{"formula": "rhombohedral BiSbSe2Te", "sg": "R3m, No. 160", "case": "freestanding sheet, 3L", "xc": "HSE06 hybrid DFT", "remark": "doubtful: the run may have ended in a false, metastable or unconverged electronic or spin state", "electron affinity [eV]": 4.64}
{"formula": "trigonal Nb3VC2", "sg": "P3m1, No. 156", "xc": "DFT (PBE)", "lattice constant a [Å]": 3.092, "lattice constant c [Å]": 9.717, "density [g/cm³]": 7.301, "mean distance to the nearest neighbour [Å]": 2.149, "shortest distance between two atoms [Å]": 2.074}
{"formula": "hexagonal gadolinium chloride", "case": "(0001)-oriented surface, 8.1 Å thick layer", "xc": "r2SCAN meta-GGA", "ionization energy [eV]": 8.49}
{"formula": "tetragonal ZrTi3VN5", "sg": "I4mm, No. 107", "case": "(110)-oriented surface, 6.5 Å thick layer", "xc": "r2SCAN meta-GGA", "density of states within about 0.2 eV of the Fermi level [states/eV per atom]": 0.343, "largest spin moment on one atom [μB]": 1.369}
{"formula": "orthorhombic SnSi2CGe2", "sg": "Imm2, No. 44", "case": "Ge_{Sn}× defect, cell size N_atoms = 30", "xc": "DFT-LDA", "density of states within about 0.4 eV of the Fermi level [states/eV per atom]": 0.193}
{"formula": "CoPtGeSi", "sg": "Pmn21", "case": "(100) surface, 7.0 Å film", "xc": "PW91", "remark": "doubtful: it includes the strain energy of another functional's geometry", "surface energy [J/m2]": 1.77}
{"formula": "cubic Pa3Sb4", "sg": "I-43d, No. 220", "case": "Zr_{Pa} defect, 16.7% Zr doping", "xc": "LAK", "remark": "doubtful: the result may have an error that comes from the set-up or the analysis", "density of states within about 0.4 eV of the Fermi level [states/eV per atom]": 1.814}
{"formula": "In3GaSe2Te2", "sg": "P3m1", "xc": "PBE+D3(BJ)", "lattice constant a [Å]": 4.125, "lattice constant c [Å]": 16.98, "density [g/cm³]": 5.491, "mean distance to the nearest neighbour [Å]": 2.708, "mean distance from Te to its 3 nearest neighbours [Å]": 2.816}
{"formula": "Al3InN4", "sg": "Cm", "case": "(010) surface, 8.0 Å film", "xc": "WC", "ionization energy [eV]": 5.41}
{"formula": "cubic Nb3Cd", "sg": "Pm-3n, No. 223", "xc": "MACE-MPA-0 (machine-learned potential)", "longitudinal speed of sound in a polycrystal [km/s]": 4.624, "transverse speed of sound in a polycrystal [km/s]": 2.410, "elastic Debye temperature [K]": 303.4}
{"formula": "orthorhombic Ga2AlAsSb2", "sg": "Imm2, No. 44", "case": "(010)-oriented surface, 6.4 Å thick layer", "xc": "DFT (PBEsol)", "surface energy [J/m2]": 0.64}
{"formula": "BiSbSeTe2", "sg": "Cm", "case": "(010) surface, 8.5 Å film", "xc": "DFT (PBEsol)", "ionization energy [eV]": 4.72}
{"formula": "epsilon-hafnium dihydride", "case": "W_{Hf} defect, 1 out of 16", "xc": "r2SCAN+rVV10", "remark": "doubtful: it includes the strain energy of another functional's geometry", "substitution energy [eV]": 3.15}
{"formula": "trigonal ZrSSe", "sg": "P3m1, No. 156", "case": "freestanding sheet, number of layers: 1", "xc": "HSE06@PBE", "calculated smallest direct gap [eV]": 2.313}
{"formula": "rhombohedral CdSiCl6", "sg": "R3, No. 146", "xc": "rev-vdW-DF2", "volume [Å³/atom]": 24.4}
{"formula": "gallium phosphide", "observed": "volume 20.24 Å³/atom (diffraction)", "xc": "PBE+D3", "volume [Å³/atom]": 20.9}
{"formula": "orthorhombic ordered Cd0.5Zn0.5Te", "sg": "Pmn2_1, No. 31", "case": "(100)-oriented surface, 6.8 Å thick layer", "xc": "PBE0@PBE", "ionization energy [eV]": 6.33}
{"formula": "orthorhombic PtSn4", "sg": "Ccce, No. 68", "case": "(001)-oriented surface, 9.6 Å thick layer", "observed": "PtSn4 (orthorhombic PtSn4, Ccce): work function 4.7 eV (film, (010) face, photoemission secondary electron cut-off)", "xc": "rev-vdW-DF2", "work function [eV]": 4.55}
{"formula": "hexagonal close-packed palladium", "case": "(0001)-oriented surface, 11.4 Å thick layer", "xc": "PW91", "density of states within about 0.2 eV of the Fermi level [states/eV per atom]": 2.418}
{"formula": "orthorhombic YbScSi2", "sg": "Amm2, No. 38", "case": "Ga_{Si} defect (8-fold site), doped with 25% gallium, biaxially strained by +0.75% in the ordered crystal's own (100) plane", "xc": "DFT (PBEsol)", "density of states within about 0.4 eV of the Fermi level [states/eV per atom]": 1.593}
{"formula": "hexagonal ordered FeSe0.5Te0.5", "sg": "P-6m2, No. 187", "xc": "PET-OMat-S (machine-learned potential)", "elastic constant C44 [GPa]": 13.10}
{"formula": "tungsten", "observed": "volume 15.85 Å³/atom (diffraction)", "xc": "DFT-LDA", "volume [Å³/atom]": 15.4}
{"formula": "corundum-type In2O3", "sg": "R-3c", "observed": "a = 5.487, c = 14.51 Å (α, corundum), density 7.311 g/cm³ (hexagonal)", "xc": "DFT (PBEsol)", "lattice constant a [Å]": 5.518, "lattice constant c [Å]": 14.55, "density [g/cm³]": 7.210, "mean distance to the nearest neighbour [Å]": 2.133, "mean distance from In to its 6 nearest neighbours [Å]": 2.197}
{"formula": "CoNiGe2", "sg": "Pmc21", "case": "(010) surface, 11.9 Å film", "xc": "DFT (PBE)", "density of states within about 0.2 eV of the Fermi level [states/eV per atom]": 0.394}